First-principles data

| formula | symmetry | case | method | remark | result | measured |
|---|---|---|---|---|---|---|
| TmFeO3 | Pnma | - | HSE06 hybrid DFT | 4f moments left out | Fe spin magnetic moment m_s 3.97 μ_B | - |
| magnesite (MgCO3) | R-3c | - | AM05 | - | theoretical band gap 5.0 eV | - |
| rock-salt calcium oxide | Fm3̄m, no. 225 | - | HSE06 hybrid DFT | - | static dielectric constant κ 14 | static permittivity 11.1 (infrared dielectric response) |
| α-sodium tetraborate | - | - | r2SCANh | - | mean atomic volume 11 Å3/atom | volume 11.34 Å³/atom (298 K, diffraction) |
| antifluorite magnesium germanide | - | - | SCAN | - | C33 125 GPa; C44 49.5 GPa; C66 49.5 GPa | C44 46.5 GPa (sound velocities) |
| orthorhombic iridium monosilicide | - | - | r2SCAN0 | - | cell length a 5.539 angstrom; b lattice parameter 3.148 angstrom; c 6.309 angstrom | a = 5.558, b = 3.211, c = 6.273 Å (diffraction, on the paper's own axes) |
| cubic titanium tetrabromide | - | - | revPBE+D3 | - | cell length a 11.009 angstrom | a = 11.272 Å (cubic) |
| zinc-blende ZnSe | - | - | MS2 | - | cell length a 5.644 angstrom | a = 5.668 Å (cubic, 300 K) |
| orthorhombic Bi₂Fe₄O₉ (bismuth iron oxide) | Pbam, no. 55 | - | r2SCAN+D3 | D3 may have made this false | Fe spin magnetic moment m_s 3.81 μ_B; O spin magnetic moment m_s 0.20 μ_B | ordered moment 3.73 μB (single crystal, for Fe, 15 K, single-crystal neutron diffraction) |
| wolframite-type zinc tungstate | - | - | vdW-DF3-opt2 | - | isotropic shear modulus 53.9 GPa; Young's modulus (isotropic average) 145 GPa; Poisson coefficient ν in the isotropic approximation 0.342; C11 224 GPa; C12 108 GPa; C13 118 GPa | - |
| full-Heusler Co₂MnSn | - | - | GGA-PBE | - | mean atomic volume 13 Å3/atom | volume 13.57 Å³/atom (diffraction) |
| η-TiNi₃ | P6₃/mmc, no. 194 | - | OFR2 | - | cell length a 5.041 angstrom; c 8.211 angstrom | a = 5.103, c = 8.272 Å (D0_24) |
| wurtzite-derived zinc silicon nitride | - | on the r2SCAN structure | DD-RSH-CAM with spin-orbit coupling | - | theoretical E_g^dir 5.93 eV | - |
| Rb3Nb2AsSe11 | Cc | on the r2SCAN+rVV10 structure | HLE17 | - | theoretical band gap 1.4 eV | - |
| W10O29 | P2/m | - | optB88-vdW | - | W spin magnetic moment m_s 0.00 μ_B | - |
| orthorhombic tantalum nickel sulfide | Cmcm, no. 63 | - | revTPSS | - | formation energy per atom -0.9 eV atom⁻¹ | - |